Calculations on L12 Ni3Fe with PBEsol yield an E_f of -0.1 eV/atom.
Calculations on CdMgHF3 [Cmcm, no. 63] with PBEsol yield an atomic volume of 12 A^3/atom.
With RPBE, we obtain for CoNiCu2 [P4mm] a density of electronic states g(E) within roughly 0.2 eV on either side of the Fermi level of 0.693 states/eV per atom, a mean magnitude of the group velocity on the Fermi surface of 3.471 10⁵ m/s, a DOS spin polarization near E_F of -55.92 % and a highest spin moment of any atom of 1.705 Bohr magnetons.
Calculations on FeMnMg3O5 [Cm, no. 8] with r2SCAN yield a highest spin moment of any atom of 4.460 Bohr magnetons.
Calculations on TaTiN [Cmmm, no. 65] with MACE-MPA-0 (machine-learned potential) yield an atomic volume of 13 A^3/atom.
Calculations on Ti2ZrBa3O9 [P4/mmm, no. 123] with PBEsol yield an E_f of -3.3 eV/atom.
As measured, GeO2 (P42/mnm) has a density of 6.239 g/cm³ (tetragonal, 298 K) and a = 4.396 Å (298 K, X-ray powder diffraction). Calculations on tetragonal GeO2 with PBE yield a density of 5.937 g/cc, a nearest-neighbor distance averaged over all atoms of 1.901 Å, a cell length a of 4.486 Å, a unit cell dimension c of 2.908 Å and a shortest Ge nearest-neighbor distance of 1.901 Å.
With PBE, we obtain for Ni2SiGe [P4/mmm, no. 123] a density of 7.344 g/cc, a nearest-neighbor distance averaged over all atoms of 2.521 Å, a cell length a of 4.159 Å, a unit cell dimension c of 2.851 Å and an average distance from the Ni site to its 12 nearest neighbors of 2.646 Å.
With PBEsol, we obtain for SnNi2Sc2Te [R3m, no. 160] (remark: doubtful: the gap is so narrow that the bands may be inverted) a directional harmonic mean hole mass ⟨1/m_h*⟩⁻¹ of 0.425 m_0.
Calculations on NbTaSb2 [Imm2, no. 44] with LDA yield a density of 10.54 g/cc, a nearest-neighbor distance averaged over all atoms of 2.759 Å, a cell length a of 3.664 Å, a length of lattice vector b of 3.690 Å, a unit cell dimension c of 12.06 Å and an average distance from the Sb site to its 6 nearest neighbors of 2.767 Å.
In experiments on SnMnO3 (perovskite, Pnma), the bulk modulus is 196 GPa (powder, isothermal, high-pressure phase, extrapolated to zero pressure, K' assumed 4, diamond anvil cell XRD). Calculations on SnMnO3 [R3c, no. 161] with SevenNet-l3i5 (machine-learned potential) yield a bulk modulus B_0 of 152 GPa.
Calculations on PtVTe4 [P2/m, no. 10] (-1.5% [001] uniaxial strain) with PBE+D3(BJ) yield a longest Te bond length in the first coordination shell of 2.739 Å and a ⟨ε_⊥⟩ of 0.639 %.
With PET-OMat-S (machine-learned potential), we obtain for CdNi4Ce [F-43m, no. 216] (+1.5% strain along [001], no Poisson relaxation) a strain energy per atom of 1.805 meV/atom and a σ (uniaxial, tension positive) of 2.573 GPa.
With HSE06, we obtain for SnZrHf2O8 [R3m, no. 160] a calculated band gap of 3.9 eV.
With PBE, we obtain for Li3Na3Sb2 [P3m1, no. 156] a calculated minimum direct energy gap of 0.927 eV.
With PBE, we obtain for B4SbP3 [P-43m] (+3% biaxial strain in the (110) plane, other dimensions held) a directional harmonic mean hole mass ⟨1/m_h*⟩⁻¹ of 0.295 m_0, a strain energy per atom of 25.72 meV/atom and a mean in-plane stress (negative in compression) of 9.838 GPa.
With r2SCAN, we obtain for breithauptite (NiSb) [P63/mmc] (+2% biaxial strain in the (0001) plane, other dimensions held) a calculated band gap of 0.0 eV.
Calculations on NaMgP [P63mc] (+1.5% biaxial strain in the (0001) plane) with LDA yield a lowest zone-centre optic mode frequency (negative when imaginary) of 64.29 1/cm.
With r2SCAN+rVV10, we obtain for Ca3CdO4 [P4/mmm] an atomic volume of 13 A^3/atom.
With r2SCAN, we obtain for Cd2SeTe [P3m1, no. 156] (-1.5% biaxial strain parallel to (11-20)) a calculated band gap of 0.7 eV.
With BLYP, we obtain for NbLaBa2O6 [C2/m, no. 12] a calculated band gap of 3.2 eV.
With LDA, we obtain for GeSiO4 [P312, no. 149] a calculated minimum direct energy gap of 4.302 eV.
Experimentally, SnO (tetragonal, P4/nmm) has a formation enthalpy of -286 kJ/mol. With MACE-MPA-0 (machine-learned potential), we obtain for SnO [Cmc21] (remark: doubtful: it includes the strain energy of another functional's geometry) an E_f of -1.3 eV/atom.
Calculations on Sb2Sr2CaZn2O8 [I4/mmm, no. 139] with LDA yield a density of electronic states g(E) within roughly 0.4 eV on either side of the Fermi level of 0.130 states/eV per atom.
With SevenNet-0+D3(BJ) (machine-learned potential), we obtain for Ga7InSe7S [P3m1, no. 156] a lowest zone-centre optic mode frequency (negative when imaginary) of 12.16 1/cm.
With LDA, we obtain for Co3LuP2 [P6/mmm, no. 191] a density of electronic states g(E) within roughly 0.2 eV on either side of the Fermi level of 0.677 states/eV per atom and a highest spin moment of any atom of 0.000 Bohr magnetons.
In the lab, unstrained MgNaSb (P4/nmm) shows a volume of 27.57 Å³/atom (diffraction). Calculations on MgNaSb [P4/nmm, no. 129] (-2.4% biaxial strain parallel to (001)) with PBE+D4 yield an atomic volume of 26 A^3/atom.
With AM05, we obtain for TaNbC2 [P-6] (+1.5% uniaxial strain along [0001]) a density of electronic states g(E) within roughly 0.4 eV on either side of the Fermi level of 0.554 states/eV per atom.
Calculations on Co2La2O3Se2 [I4/mmm, no. 139] (NM calculation) with PBE (remark: doubtful: it includes the strain energy of another functional's geometry) yield a relative energy (reference: run with ferromagnetic initial moments) of 184.9 meV per Co atom.
With revTPSS, we obtain for HfSiC2 [P3m1, no. 156] (remark: doubtful: it includes the strain energy of another functional's geometry) an E_f of -0.2 eV/atom.
In experiments on NiO (Fm-3m), the bulk modulus is 199 GPa (halite, static compression). Calculations on NiO [Fm-3m] with PBE (remark: not the ground state) yield a bulk modulus B_0 of 183 GPa.
Calculations on In5Sb4As [R3m, no. 160] (+3% [0001] uniaxial strain) with LDA yield a density of electronic states g(E) within roughly 0.2 eV on either side of the Fermi level of 0.042 states/eV per atom.